PBE run on hexagonal boron nitride, shear strain of +3.38% between the [11-20] and [1-100] directions finished: electron band mass = 0.52 m0
HSE06@PBE run on SnPbSTe (space group R3m) finished: calculated minimum direct band gap = 0.426 eV
rev-vdW-DF2 run on trigonal caesium antimony chloride (space group P321, trigonal) finished: calculated minimum direct band gap = 2.286 eV [measured: Cs3Sb2Cl9 (orthorhombic beta phase, Pnma): optical gap = 2.86 eV (UV-vis absorption)]
PBE run on SiGeO4 (space group Cmmm) finished: Hill shear modulus = 157.2 GPa, Young's modulus E in the Hill approximation = 386.1 GPa, aggregate shear-wave velocity V_S = 5.529 km/s, Debye temperature from elastic wave velocities = 880.8 K
r2SCAN run on ordered In0.25Al0.75N (space group Cm, monoclinic), uniaxial [010] strain of +1.5% finished: d_max from N to its first coordination shell = 2.126 Å, average strain perpendicular to the loading direction = -0.382 %
PBEsol run on Ti2NbVN4 (space group R3m), -1.5% biaxial strain in the (10-10) plane finished: a-axis length = 2.994 Å, lattice parameter c = 28.89 Å, crystallographic density D_x = 6.656 g/cm3, average nearest-neighbor distance = 2.070 Å, shortest N–neighbor distance in the first coordination shell = 2.033 Å, d_max from N to its first coordination shell = 2.175 Å
PET-OMAD-S (machine-learned potential) run on ZrGeSiN4 (space group Cm, monoclinic) (remark: without LO-TO splitting) finished: maximum zone-center phonon frequency (no LO-TO splitting) = 964 cm-1
LDA run on CrN (space group P-6m2) finished: density of states within about 0.2 eV of the Fermi energy = 0.636 states/eV per atom, average band velocity magnitude at E_F = 3.605 10⁵ m/s
r²SCAN+rVV10 run on monoclinic MnSb2S4 (space group C2/m, monoclinic), +1.5% biaxial strain parallel to (001) finished: a-axis length = 12.76 Å, b-axis lattice constant = 3.859 Å, lattice parameter c = 14.85 Å, crystallographic density D_x = 4.266 g/cm3, average nearest-neighbor distance = 2.502 Å, shortest Mn–neighbor distance in the first coordination shell = 2.485 Å [measured: MnSb2S4 (C2/m): a = 12.747, b = 3.799, c = 15.106 Å (single crystal, single-crystal X-ray diffraction, on the paper's own axes); unstrained MnSb2S4 (Pnma): density = 4.512 g/cm³ (single crystal, 295 K, X-ray density, single-crystal X-ray diffraction)]
rev-vdW-DF2 run on Co2Al5 (space group C2/m, monoclinic), ε_biax = +2.4% in the (100) plane, all other strains zero finished: density of states within about 0.2 eV of the Fermi energy = 0.437 states/eV per atom
MEAM (force field) run on CoFe (space group P-6m2, hexagonal), -1.5% biaxial strain parallel to (0001) (remark: without LO-TO splitting) finished: maximum zone-center phonon frequency (no LO-TO splitting) = 309 cm-1
PBEsol run on Ti2Co2NiSi4 (space group P3m1, trigonal), +0.75% biaxial strain parallel to (11-20) finished: mean atomic volume = 13.8 Å³ per atom
PBE0@PBE run on In2GeSiO7 (space group Cm) finished: calculated VBM–CBM gap = 4.77 eV
PBE+D3(BJ) run on Sc2Sb2S3Te3 (space group C2/m) finished: mean atomic volume = 26.0 Å³ per atom
PBEsol run on AgCuTa2O6 (space group R32, rhombohedral), uniaxial [0001] strain of -1% finished: E_strained − E_unstrained = 0.640 meV atom⁻¹, uniaxial stress (+ tensile, − compressive) = -1.609 GPa
PBEsol run on Sr2OI2 (space group Cmmm, orthorhombic) finished: lowest zone-center optical phonon frequency (negative if imaginary) = -31.95 cm-1
PBEsol run on R-phase bismuth iron oxide, uniaxial [1-100] strain of -2% finished: total magnetic moment per atom = 0.00 Bohr magnetons per atom [measured: BiFeO3 (perovskite): saturation moment per atom = 0.01 μB (in a saturating field, 5 K, weak ferromagnetism of canted antiferromagnet, epitaxial film, SQUID magnetometry)]
PBEsol run on Sn2GeSiN4 (space group Pc), on the lattice of Zn2GeSiN4 finished: density of states within about 0.4 eV of the Fermi energy = 0.079 states/eV per atom
PBEsol run on beta-manganese(IV) oxide (space group P4_2/mnm, tetragonal), uniaxial [110] strain of +1.5% finished: mean atomic volume = 9.1 Å³ per atom [measured: unstrained MnO2 (P42/mnm): volume = 9.25 Å³/atom (diffraction)]
PBEsol run on Zn3S2Te (space group P3m1, trigonal) finished: directionally averaged hole effective mass (harmonic mean) = 0.234 m0
MACE-MPA-0 (machine-learned potential) run on ordered HgSe0.5Te0.5 (space group P-4m2, tetragonal), -4.5% [001] uniaxial strain, lateral dimensions fixed (remark: without LO-TO splitting) finished: maximum zone-center phonon frequency (no LO-TO splitting) = 140 cm-1
PBEsol run on L12 PaIr3, ε_biax = +2.4% in the (001) plane, all other strains zero finished: density of states within about 0.2 eV of the Fermi energy = 0.504 states/eV per atom, average band velocity magnitude at E_F = 5.931 10⁵ m/s, E_strained − E_unstrained = 35.77 meV atom⁻¹, mean in-plane stress (negative in compression) = 13.66 GPa
r2SCAN run on WMo7N8 (space group P-6m2), -3% uniaxial strain along [1-100] (remark: doubtful: the average over energy may be far from the value at the Fermi level itself, and can even change the other way) finished: density of states within about 0.4 eV of the Fermi energy = 0.354 states/eV per atom
PBEsol run on SbAlP2 (space group P-4m2, tetragonal), at the lattice parameters of GaAlP2 finished: density of states within about 0.2 eV of the Fermi energy = 0.484 states/eV per atom, average band velocity magnitude at E_F = 5.983 10⁵ m/s
PW91 run on ordered In0.125Ga0.875N (space group P3m1, trigonal) finished: calculated VBM–CBM gap = 1.07 eV
rigid-ion Morse (force field) run on Sr2CaTi3O9 (space group P4/mmm, tetragonal), at p = 3 GPa finished: mean atomic volume = 11.6 Å³ per atom
PBEsol run on CuAu-ordered Ga2AsSb (space group P-4m2), +3% biaxial strain in the (001) plane, other dimensions held (remark: without LO-TO splitting) finished: maximum zone-center phonon frequency (no LO-TO splitting) = 224 cm-1
PBE+D3(BJ) run on ordered AlTe0.5Se0.5 (space group R3m, rhombohedral) finished: formation energy from the elements = -0.44 eV/atom
PBE+D3 run on ordered AlSb0.75As0.25 (space group Amm2, orthorhombic), -0.8% biaxial strain parallel to (001) finished: mean atomic volume = 27.8 Å³ per atom
PBEsol run on Li2NbBiO6 (space group R-3, rhombohedral), ε_biax = -3% in the (11-20) plane, all other strains zero finished: E_strained − E_unstrained = 21.09 meV atom⁻¹, mean in-plane stress (negative in compression) = -10.73 GPa
RPBE+D3 run on B1 magnesium monoxide, ε_biax = +3% in the (001) plane, all other strains zero finished: directionally averaged hole effective mass (harmonic mean) = 0.897 m0
PBE run on Pb7SnS4Se4 (space group Cmmm), -1.5% biaxial strain in the (100) plane finished: mean atomic volume = 27.8 Å³ per atom